First-principles data

| crystal | space group | case | functional | volume [Å³/atom] | experimental value |
|---|---|---|---|---|---|
| GeSiSe3 | C2/m, monoclinic | - | r2SCAN+rVV10 | 25.2 | - |
| CdKCl3 | Pnma, orthorhombic | no spin | r2SCAN+rVV10 | 28.4 | - |
| AlScCO | P63mc, hexagonal | - | r2SCAN | 11.6 | AlScCO (R-3m): volume = 11.55 Å³/atom (293 K, diffraction) |
| ThNF | R-3m, rhombohedral | - | r2SCAN+rVV10 | 15.6 | - |
| Rb2Zn2O3 | P21/c | - | vdW-DF3-opt2 | 15.9 | - |
| Cu(ClO3)2 | P21 | - | r2SCAN+U | 13.9 | - |
| HfRh3Ge2 | P63/mmc | - | r2SCAN | 15.1 | - |
| cubic SrZrO3 | Pm-3m | - | r2SCAN | 14.3 | SrZrO3 (Pnma): volume = 13.79 Å³/atom (diffraction) |
| ZnCd4Se5 | R3m, rhombohedral | - | r2SCAN+rVV10 | 27.2 | - |
| Ti5As3 | Pnma, orthorhombic | - | r2SCAN | 16.0 | - |
| Al8Cr4Er | I4/mmm, tetragonal | - | r2SCAN | 16.1 | - |
| SnSrS3 | Pnma, orthorhombic | - | HSE06+D3 | 21.6 | - |
| TiAl2 | I41/amd | - | r2SCAN | 15.7 | TiAl2 (Cmmm): volume = 16.09 Å³/atom (diffraction) |
| Mg6Te5Se | C2/m, monoclinic | - | HSE06 | 25.1 | - |
| Hf2Ba3O7 | I4/mmm, tetragonal | - | r2SCAN | 15.8 | - |
| Cr2MnO4 | Fd-3m, cubic | - | r2SCAN | 10.6 | volume = 10.72 Å³/atom (diffraction) |
| CoGe2 | Fm-3m, cubic | - | r2SCAN | 14.6 | - |
| BaAg4Ge2 | Cmmm | - | r2SCAN | 21.5 | - |
| corundum-type In2O3 | R-3c, rhombohedral | - | PBE0 | 12.7 | volume = 12.61 Å³/atom (diffraction) |
| Th3LaN4 | Cmmm, orthorhombic | - | r2SCAN | 17.6 | - |
| ScRuZn2 | I4/mmm | - | r2SCAN | 15.0 | - |
| Rh2S3 | Pbcn, orthorhombic | no spin | r2SCAN | 15.8 | Rh2S3 (Pbcn): volume = 15.54 Å³/atom (diffraction) |
| BeCu2GeTe4 | I-4, tetragonal | - | r2SCAN+rVV10 | 25.3 | - |
| InCs2Br5 | I4mm, tetragonal | - | r2SCAN+rVV10 | 40.1 | - |